Computed values

| compound | space group | case | method | remark | result | experiment |
|---|---|---|---|---|---|---|
| Ti-Pt compound Ti₂Pt₃ | Cmcm, orthorhombic | [001] axis strained uniaxially by +2.4% | r2SCAN meta-GGA | - | lattice constant a 14.13 Å; lattice constant b 4.712 Å; lattice constant c 4.746 Å; density 14.31 g/cm³; mean distance to the nearest neighbour 2.630 Å; shortest distance from Pt to its first shell of neighbours 2.608 Å | - |
| W-Pt-Co compound WPt₂Co | Cmcm, orthorhombic | - | DFT (PBEsol) | - | lattice constant a 5.336 Å; lattice constant b 9.469 Å; lattice constant c 4.385 Å; density 18.97 g/cm³; mean distance to the nearest neighbour 2.630 Å; shortest distance from W to its first shell of neighbours 2.629 Å | - |
| yttrium nickel aluminum germanide Y₂NiAl₄Ge₂ | I4/mmm, tetragonal | - | r2SCAN meta-GGA | - | lattice constant a 4.129 Å; lattice constant c 19.31 Å; density 4.940 g/cm³; mean distance to the nearest neighbour 2.620 Å; shortest distance from Al to its first shell of neighbours 2.437 Å; longest distance from Al to its first shell of neighbours 3.091 Å | a = 4.137 Å (polycrystal, powder XRD) |
| FeAuSb4 | P2/m | - | DFT (PBEsol) | - | lattice constant a 5.341 Å; lattice constant b 3.876 Å; lattice constant c 6.502 Å; density 9.128 g/cm³; mean distance to the nearest neighbour 2.523 Å; β of the conventional cell 90.08 ° | - |
| potassium manganese zinc fluoride K₃MnZn₂F₉ | P6₃/mmc, hexagonal | - | PBE+U | - | lattice constant a 5.966 Å; lattice constant c 14.80 Å | - |
| As4 In7 P1 Sb2 | R3m, rhombohedral | ε_biax = +4.5% in the (101̄0) plane | r2SCAN meta-GGA | - | lattice constant a 4.341 Å; lattice constant c 78.79 Å; density 5.155 g/cm³; mean distance to the nearest neighbour 2.700 Å; shortest distance from In to its first shell of neighbours 2.636 Å; longest distance from In to its first shell of neighbours 2.944 Å | - |
| Pu-In compound PuIn₃ | P4/mmm, tetragonal | ε_biax = +1.6% in the (001) plane | DFT (PBEsol) | not the ground state | lattice constant a 4.647 Å; lattice constant c 4.520 Å; density 10.01 g/cm³; mean distance to the nearest neighbour 3.241 Å; shortest distance from In to its first shell of neighbours 3.241 Å; longest distance from In to its first shell of neighbours 3.286 Å | unstrained PuIn3 (partially ordered AuCu3 type, Pm-3m): density = 9.9 g/cm³ (X-ray) |
| yttrium gallium oxide Y₃GaO | Pm3̄m, cubic | - | DFT (PBEsol) | - | lattice constant a 4.641 Å; density 5.854 g/cm³; mean distance to the nearest neighbour 2.513 Å | - |
| C26H18N4Ni | Cmc21 | at 6 GPa | r2SCAN+rVV10 | - | lattice constant a 19.83 Å; lattice constant b 12.20 Å; lattice constant c 6.043 Å; density 2.023 g/cm³; mean distance to the nearest neighbour 1.165 Å; shortest distance from C to its first shell of neighbours 1.078 Å | C26H18N4Ni (Cmc21): a = 20.428, b = 12.905, c = 6.973 Å (150 K, diffraction, on the paper's own axes) |
| Zr7C3N4 | R-3m | - | r2SCAN meta-GGA | - | lattice constant a 3.287 Å; lattice constant c 56.22 Å; density 6.917 g/cm³; mean distance to the nearest neighbour 2.298 Å; shortest distance from C to its first shell of neighbours 2.288 Å; longest distance from C to its first shell of neighbours 2.355 Å | - |
| Pu-Co compound PuCo₂ | Fd3̄m, cubic | - | DFT (PBEsol) | doubtful | lattice constant a 6.920 Å; density 14.51 g/cm³; mean distance to the nearest neighbour 2.587 Å | a = 7.081 Å (Cu2Mg type), density = 13.35 g/cm³ (Cu2Mg type, X-ray) |
| Ta-Pt-Sn compound TaPt₆Sn | P4/mmm, tetragonal | - | r2SCAN meta-GGA | - | lattice constant a 3.993 Å; lattice constant c 8.047 Å; density 19.03 g/cm³; mean distance to the nearest neighbour 2.776 Å; shortest distance from Sn to its first shell of neighbours 2.823 Å; longest distance from Sn to its first shell of neighbours 2.909 Å | - |
| cobalt manganese sulfide CoMnS₃ | P2₁/m, monoclinic | - | DFT (PBEsol) | - | lattice constant a 5.830 Å; lattice constant b 3.262 Å; lattice constant c 7.789 Å; density 4.854 g/cm³; mean distance to the nearest neighbour 2.224 Å; β of the conventional cell 104.1 ° | - |
| Sc-Pd-Ag compound Sc₄PdAg₃ | P4/mmm, tetragonal | - | r2SCAN meta-GGA | - | lattice constant a 3.366 Å; lattice constant c 13.69 Å; density 6.531 g/cm³; mean distance to the nearest neighbour 2.916 Å | - |
| lead yttrium niobium oxide Pb₂YNbO₆ | C2/m, monoclinic | ε_biax = +0.8% in the (001) plane | HSE06 hybrid DFT | - | lattice constant a 10.07 Å; lattice constant b 5.891 Å; lattice constant c 5.938 Å; density 7.989 g/cm³; mean distance to the nearest neighbour 2.129 Å; shortest distance from Y to its first shell of neighbours 2.254 Å | - |
| Pt-Ag-Sn compound Pt₄Ag₃Sn | I4/mmm, tetragonal | - | r2SCAN meta-GGA | - | lattice constant a 4.140 Å; lattice constant c 15.41 Å; density 15.38 g/cm³; mean distance to the nearest neighbour 2.811 Å; shortest distance from Ag to its first shell of neighbours 2.798 Å; longest distance from Ag to its first shell of neighbours 2.927 Å | - |